crystal	space group	functional	result	expt.
orthorhombic LaCuZn intermetallic	Pnma	PBE	magnetic moment per atom 0.00 μB per atom	-
tetragonal Cs3TlBr4 (cesium thallium bromide)	I41/amd	HSE06	calculated energy band gap 4.81 eV	-
Co2P2O7	C2/m	r²SCAN+U	calculated minimum direct band gap 3.71 eV	-
orthorhombic Co2Cr3O12 (cobalt chromium oxide)	C222	r²SCAN+U	enthalpy of formation -1.32 eV per atom	-
Cu2CdO4	P2/c	r²SCAN+rVV10	B0 84 GPa	-
cubic Np3Te4 (neptunium telluride)	I-43d	r²SCAN+rVV10	V/N 30.1 Å³/atom	volume = 29.71 Å³/atom (diffraction)
orthorhombic RbFeAl2F9 (rubidium iron aluminum fluoride)	Cmmm	r2SCAN	magnetic moment per atom 0.00 μB per atom	-
monoclinic K3Cd2IrO6 (potassium cadmium iridium oxide)	C2/m	r2SCAN	D_calc 6.05 g/cm^3; energy above the convex hull of competing phases 16 meV/atom; cohesive energy per atom 3.73 eV per atom; DOS(EF) 0.11 per eV per atom	-
monoclinic Sr2CoO3Cl	P21/m	r²SCAN+U+rVV10	magnetic moment per atom 0.00 μB per atom	-
monoclinic CsCrCl2F	Cc	r²SCAN+U+rVV10	V/N 24.2 Å³/atom	-
monoclinic MnO (manganese oxide)	P21/c	r²SCAN+U	maximum on-site magnetic moment 3.99 μB; saturation magnetization 0.00 T; lowest energy among non-FM spin configurations, referenced to FM -125.6 meV per magnetic atom	MnO (rhombohedrally distorted rocksalt, antiferromagnetic, Fm-3m): ordered moment = 4.55 μB (for Mn, 7.7 K, neutron powder diffraction)
KPO3	R3m	r2SCAN	ion-clamped dielectric constant (r²SCAN) 2.20	-
hexagonal NaNbSe2 (sodium niobium selenide)	P63/mmc	HSEsol	calculated energy band gap 0.94 eV	-
tetragonal Mn2Co2As2N	I4/mmm	r2SCAN	maximum on-site magnetic moment 3.00 μB; saturation magnetization 0.00 T; magnitude of the spin polarisation P at the Fermi energy 0.0 %; lowest energy among non-FM spin configurations, referenced to FM -122.1 meV per magnetic atom	-
monoclinic FeGaAs2O8	P2/m	r²SCAN+U	D_calc 5.76 g/cm^3; energy above the convex hull of competing phases 40 meV/atom	-
monoclinic MnAu2F8 (manganese gold fluoride)	P21/c	r²SCAN+U	maximum on-site magnetic moment 4.18 μB; saturation magnetization 0.00 T; lowest energy among non-FM spin configurations, referenced to FM -8 meV per magnetic atom	-